crystal	symmetry	case	experiment	method	remark	result
HgCs2O2	I4/mmm	(001) plane strained biaxially by +1%	unstrained HgCs2O2 (I4/mmm): volume 27.46 Å³/atom (diffraction)	PET-MAD-S 1.6 (machine-learned potential)	-	atomic volume 28.8 Å³ per atom
ordered GaTe0.5Se0.5	-	free-standing 2D crystal	-	PBE	doubtful	E_vac − E_CBM 3.97 eV
Ga3AlN4	P3m1	-	-	MACE-MPA-0 (machine-learned potential)	-	atomic volume 11.4 Å³ per atom
Al3Cu	P63/mmc	-	-	PBE	-	ρ 3.744 g/cm^3; mean nearest-neighbour (NN) spacing 2.526 angstrom; unit-cell parameter a 4.354 angstrom; lattice parameter c 7.806 angstrom; mean distance d_avg of the 11 nearest atoms from the Cu site 2.707 angstrom
PbSi2C2Sn	Imm2	-	-	r2SCAN	-	atomic volume 17.4 Å³ per atom
PbGeSi4N8	Pm	-	-	PBEsol	doubtful: it includes the strain energy of another functional's geometry	formation energy -0.59 eV/atom
PdCoFe	P3m1	+2% axial strain in the [0001] direction	-	AM05	-	magnetic moment 1.56 Bohr magnetons per atom
In9Fe4La11	Cmmm	-	-	PBE	-	magnetic moment 0.24 Bohr magnetons per atom